Computed values

CHGNet 0.3.0 (machine-learned potential) run on Pt2ThSi2 in P4/nmm (remark: without LO-TO splitting) finished: highest-frequency Γ mode without LO–TO splitting = 301 cm^-1
DFT-PBE run on Ni2MnGe in Fm-3m, on the lattice of Ni2MnSn (remark: without LO-TO splitting) finished: highest-frequency Γ mode without LO–TO splitting = 179 cm^-1
DFT-r2SCAN run on NaCl-type ScS, +1.5% biaxial strain in the (110) plane (remark: without LO-TO splitting) finished: highest-frequency Γ mode without LO–TO splitting = 313 cm^-1
DFT-PBEsol run on HfO2 in P42/nmc, -1% biaxial strain in the (001) plane (remark: without LO-TO splitting) finished: highest-frequency Γ mode without LO–TO splitting = 696 cm^-1 [observed: unstrained HfO2 (P21/c): highest zone-centre phonon 773 cm⁻¹ (Raman scattering)]